First-principles data

Ti4C3Cl (space group P63/mmc) by r²SCAN => calculated band gap 0.00 eV
Al₆Cd₄O₁₃ (space group Iba2, #45) by HSE06 => calculated band gap 3.15 eV
Al2SbAs (space group I-42d), start: r²SCAN by GW (G0W0 from r²SCAN) => calculated band gap 2.10 eV
Ag₂CdO₄Si (space group Pmn2₁, #31) by HSE06 => calculated band gap 1.85 eV
Lu₃O₁₆TlV₄ (space group P4̄m2, #115) by HSE06 => calculated band gap 3.69 eV
BeF₂ (space group C2/m, #12) by HSE06 => calculated band gap 10.28 eV
HfMg₂O₆Ti (space group R3, #146) by HSE06 => calculated band gap 5.55 eV
MgO₄RbV (space group Pnma, #62), start: r²SCAN by GW (G0W0 from r²SCAN) => calculated band gap 6.79 eV
Ag₂O₄W (space group P2₁/c, #14), spin polarisation off by r²SCAN => calculated band gap 2.15 eV [measured: Ag2O4W (Fd-3m): band gap = 3.21 eV (powder, diffuse reflectance)]
Ba₄F₈Li₂O (space group P4/mmm, #123) by HSE06 => calculated band gap 4.34 eV
InIrP₄Si₃ (space group P1, #1) by r²SCAN => calculated band gap 1.50 eV
CsRbSiTe₃ (space group C2/m, #12) by HSE06 => calculated band gap 1.72 eV